DFT results

formula; symmetry; system; method; remark; result; expt.
hafnium tin selenide HfSn4Se10; P-3m1, no. 164; uniaxial strain ε = -3% along [1-100]; HSE06+D3; -; "cell parameter a 3.720 angstrom; lattice constant c 31.97 angstrom; crystal density 6.139 g cm⁻³; average nearest-neighbor distance 2.656 angstrom; minimum first-shell distance around Hf 2.646 angstrom; longest Hf–neighbour distance in the first coordination sphere 2.675 angstrom"; -
C4H12I4N2; P-1, no. 2; P = 8 GPa; DFT-r2SCAN; -; "cell parameter a 5.970 angstrom; b lattice parameter 6.810 angstrom; lattice constant c 7.558 angstrom; crystal density 4.068 g cm⁻³; average nearest-neighbor distance 1.348 angstrom; minimum first-shell distance around H 1.031 angstrom"; C4H12I4N2 (P-1): a = 6.515, b = 7.495, c = 8.13 Å (single crystal, 295 K, single-crystal X-ray diffraction, on the paper's own axes)
ZrNbSe3Te; Pm; -1.5% biaxial strain in the (001) plane; r2SCAN+rVV10; -; "cell parameter a 6.274 angstrom; b lattice parameter 3.614 angstrom; lattice constant c 12.85 angstrom; crystal density 6.254 g cm⁻³; average nearest-neighbor distance 2.652 angstrom; minimum first-shell distance around Te 2.806 angstrom"; -
gamma-indium monoselenide; R3m, no. 160; (10-10)-plane biaxial strain: -1.2%; HSE06+D3; -; "cell parameter a 4.033 angstrom; lattice constant c 25.39 angstrom; crystal density 5.447 g cm⁻³; average nearest-neighbor distance 2.633 angstrom; minimum first-shell distance around Se 2.632 angstrom; longest Se–neighbour distance in the first coordination sphere 2.640 angstrom"; "unstrained InSe (gamma polytype, rhombohedral, R3m): a = 4.002, c = 24.961 Å (X-ray diffraction); unstrained InSe (rhombohedral, R3m): density = 5.59 g/cm³"
intermetallic Cr6Ni3Pt; Amm2, no. 38; P = 8 GPa; DFT-r2SCAN; -; "cell parameter a 3.411 angstrom; b lattice parameter 3.406 angstrom; lattice constant c 19.12 angstrom; crystal density 10.21 g cm⁻³; average nearest-neighbor distance 2.410 angstrom; mean distance between the chromium site and the 12 closest atoms 2.518 angstrom"; -
magnesium cadmium tin oxide MgCd2SnO4; Imm2, no. 44; P = 10 GPa; DFT-r2SCAN; -; "cell parameter a 5.563 angstrom; b lattice parameter 5.698 angstrom; lattice constant c 6.641 angstrom; crystal density 6.813 g cm⁻³; average nearest-neighbor distance 2.070 angstrom; minimum first-shell distance around Mg 1.987 angstrom"; -
intermetallic FeCoPtNi; Pmmm, no. 47; uniaxial strain ε = +0.5% along [010]; DFT-PBEsol; -; "cell parameter a 3.575 angstrom; b lattice parameter 3.626 angstrom; lattice constant c 3.679 angstrom; crystal density 12.83 g cm⁻³; average nearest-neighbor distance 2.546 angstrom; minimum first-shell distance around Fe 2.546 angstrom"; -
GaBiSe2Te; P3m1, no. 156; -; r2SCAN+D3(BJ); -; "cell parameter a 3.964 angstrom; lattice constant c 9.865 angstrom; crystal density 6.979 g cm⁻³; average nearest-neighbor distance 2.780 angstrom; minimum first-shell distance around Ga 2.578 angstrom; longest Ga–neighbour distance in the first coordination sphere 2.802 angstrom"; -
silver thiophosphate (Ag3PS4); I-42m, no. 121; (001)-plane biaxial strain: -2%; DFT-HSE06; -; "cell parameter a 5.577 angstrom; lattice constant c 11.17 angstrom; crystal density 4.615 g cm⁻³; average nearest-neighbor distance 2.241 angstrom; minimum first-shell distance around P 2.047 angstrom; longest P–neighbour distance in the first coordination sphere 2.047 angstrom"; -
cadmium mercury sulfide CdHgS2; Pna2_1, no. 33; -; DFT-HSE06; -; "cell parameter a 7.241 angstrom; b lattice parameter 8.354 angstrom; lattice constant c 6.808 angstrom; crystal density 6.083 g cm⁻³; average nearest-neighbor distance 2.550 angstrom; minimum first-shell distance around Hg 2.561 angstrom"; -
Nb2Pd; P4/nmm; -; DFT-r2SCAN; -; "cell parameter a 3.303 angstrom; lattice constant c 9.350 angstrom; crystal density 9.516 g cm⁻³; average nearest-neighbor distance 2.752 angstrom"; -
CuPS3; P4_2/mnm, no. 136; P = 3 GPa; DFT-HSE06; -; "cell parameter a 5.128 angstrom; lattice constant c 14.95 angstrom; crystal density 3.221 g cm⁻³; average nearest-neighbor distance 2.072 angstrom; minimum first-shell distance around P 1.997 angstrom; longest P–neighbour distance in the first coordination sphere 2.094 angstrom"; CuPS3 (P42/mnm) at ambient pressure: a = 5.256, c = 15.066 Å (X-ray diffraction)
C6H16O14; P-1, no. 2; -; HSE06+D3; -; "cell parameter a 6.103 angstrom; b lattice parameter 6.915 angstrom; lattice constant c 7.209 angstrom; crystal density 2.003 g cm⁻³; average nearest-neighbor distance 1.049 angstrom; minimum first-shell distance around H 0.971 angstrom"; -
Zr2PtNi3Si4; P-4m2; -; DFT-r2SCAN; -; "cell parameter a 3.885 angstrom; lattice constant c 9.347 angstrom; crystal density 7.838 g cm⁻³; average nearest-neighbor distance 2.391 angstrom"; -
Lu3PBi2; P-3m1; -; DFT-r2SCAN; -; "cell parameter a 4.188 angstrom; lattice constant c 10.51 angstrom; crystal density 10.13 g cm⁻³; average nearest-neighbor distance 2.945 angstrom; minimum first-shell distance around P 2.838 angstrom; longest P–neighbour distance in the first coordination sphere 2.838 angstrom"; -
arsenic pentachloride (AsCl5); C2/m, no. 12; P = 2 GPa; HSE06+D3; -; "cell parameter a 15.27 angstrom; b lattice parameter 7.862 angstrom; lattice constant c 8.683 angstrom; crystal density 2.841 g cm⁻³; average nearest-neighbor distance 2.183 angstrom; minimum first-shell distance around As 2.077 angstrom"; -
intermetallic Cu4Zn3; Immm, no. 71; P = 7.5 GPa; DFT-r2SCAN; -; "cell parameter a 2.608 angstrom; b lattice parameter 3.459 angstrom; lattice constant c 18.17 angstrom; crystal density 9.120 g cm⁻³; average nearest-neighbor distance 2.515 angstrom; minimum first-shell distance around Zn 2.505 angstrom"; -
Na2Ta2Se3S; P3m1, no. 156; (0001)-plane biaxial strain: -2%; DFT-HSE06; -; "cell parameter a 3.406 angstrom; lattice constant c 14.96 angstrom; crystal density 7.477 g cm⁻³; average nearest-neighbor distance 2.625 angstrom; minimum first-shell distance around Se 2.581 angstrom; longest Se–neighbour distance in the first coordination sphere 2.913 angstrom"; -
Ni7Cu2; P-31m; at 12 GPa; DFT-PBEsol; -; "cell parameter a 4.192 angstrom; lattice constant c 5.943 angstrom; crystal density 9.876 g cm⁻³; average nearest-neighbor distance 2.408 angstrom; minimum first-shell distance around Ni 2.401 angstrom; longest Ni–neighbour distance in the first coordination sphere 2.436 angstrom"; -
CoPtNi3Al5; P4mm; P4mm order with 18% unlike pairs; DFT-r2SCAN; -; "cell parameter a 2.856 angstrom; lattice constant c 14.90 angstrom; crystal density 7.716 g cm⁻³; average nearest-neighbor distance 2.490 angstrom"; -
C26H17F2NO4; P-1, no. 2; P = 4 GPa; rVV10; -; "cell parameter a 8.628 angstrom; b lattice parameter 8.965 angstrom; lattice constant c 11.52 angstrom; crystal density 1.796 g cm⁻³; average nearest-neighbor distance 1.173 angstrom; minimum first-shell distance around O 1.220 angstrom"; C26H17F2NO4 (P-1): a = 9.309, b = 9.593, c = 12.074 Å (single crystal, 173 K, single-crystal X-ray diffraction, on the paper's own axes)
NaP3O8; C2/m; -1% uniaxial strain along [001]; DFT-HSE06; -; "cell parameter a 7.576 angstrom; b lattice parameter 4.841 angstrom; lattice constant c 7.409 angstrom; crystal density 2.982 g cm⁻³; average nearest-neighbor distance 1.601 angstrom; minimum first-shell distance around P 1.462 angstrom"; -
lead silicide PbSi5; Fmm2, no. 42; P = 2 GPa; DFT-r2SCAN; -; "cell parameter a 3.951 angstrom; b lattice parameter 9.523 angstrom; lattice constant c 29.96 angstrom; crystal density 4.097 g cm⁻³; average nearest-neighbor distance 2.387 angstrom; minimum first-shell distance around Pb 2.583 angstrom"; -
intermetallic BaMg2Au3; P4/mmm, no. 123; -; DFT-r2SCAN; -; "cell parameter a 3.471 angstrom; lattice constant c 10.76 angstrom; crystal density 9.954 g cm⁻³; average nearest-neighbor distance 2.943 angstrom"; -
Ge3Te4; R-3m; at 1 GPa; r2SCAN+rVV10; -; "cell parameter a 3.979 angstrom; lattice constant c 40.98 angstrom; crystal density 6.458 g cm⁻³; average nearest-neighbor distance 2.810 angstrom; minimum first-shell distance around Ge 2.764 angstrom; longest Ge–neighbour distance in the first coordination sphere 3.049 angstrom"; -
intermetallic Cu3In2Bi; Amm2, no. 38; P = 5 GPa; DFT-r2SCAN; -; "cell parameter a 4.151 angstrom; b lattice parameter 4.158 angstrom; lattice constant c 12.71 angstrom; crystal density 9.524 g cm⁻³; average nearest-neighbor distance 2.622 angstrom; minimum first-shell distance around Bi 2.822 angstrom"; -
tantalum selenide TaSe5; Cmcm, no. 63; -; r2SCAN+D3(BJ); -; "cell parameter a 3.517 angstrom; b lattice parameter 13.44 angstrom; lattice constant c 12.54 angstrom; crystal density 6.448 g cm⁻³; average nearest-neighbor distance 2.521 angstrom; minimum first-shell distance around Ta 2.604 angstrom"; -
intermetallic Co4Ga3Al; R-3m, no. 166; P = 4.5 GPa; DFT-r2SCAN; -; "cell parameter a 3.986 angstrom; lattice constant c 19.53 angstrom; crystal density 8.750 g cm⁻³; average nearest-neighbor distance 2.430 angstrom; minimum first-shell distance around Co 2.421 angstrom; longest Co–neighbour distance in the first coordination sphere 2.462 angstrom"; -
intermetallic Ta5Mn4Ni; P4/mmm, no. 123; (001)-plane biaxial strain: +3%; DFT-r2SCAN; -; "cell parameter a 3.143 angstrom; lattice constant c 14.84 angstrom; crystal density 13.40 g cm⁻³; average nearest-neighbor distance 2.664 angstrom; minimum first-shell distance around Ta 2.647 angstrom; longest Ta–neighbour distance in the first coordination sphere 2.693 angstrom"; -
YAuSnS3; Cmcm; -; DFT-r2SCAN; -; "cell parameter a 4.048 angstrom; b lattice parameter 14.15 angstrom; lattice constant c 10.20 angstrom; crystal density 5.691 g cm⁻³; average nearest-neighbor distance 2.519 angstrom; minimum first-shell distance around Au 2.330 angstrom"; -
zirconium vanadium molybdenum nitride ZrVMo2N4; P2/m, no. 10; P2/m ordered phase, 67% dissimilar pairs; DFT-r2SCAN; -; "cell parameter a 4.973 angstrom; b lattice parameter 2.902 angstrom; lattice constant c 5.643 angstrom; crystal density 7.955 g cm⁻³; average nearest-neighbor distance 2.134 angstrom"; -
manganese cobalt telluride MnCo4Te6; R-3, no. 148; -; DFT-PBEsol; not the ground state; "cell parameter a 6.706 angstrom; lattice constant c 15.73 angstrom; crystal density 8.588 g cm⁻³; average nearest-neighbor distance 2.547 angstrom; minimum first-shell distance around Te 2.545 angstrom; longest Te–neighbour distance in the first coordination sphere 2.644 angstrom"; -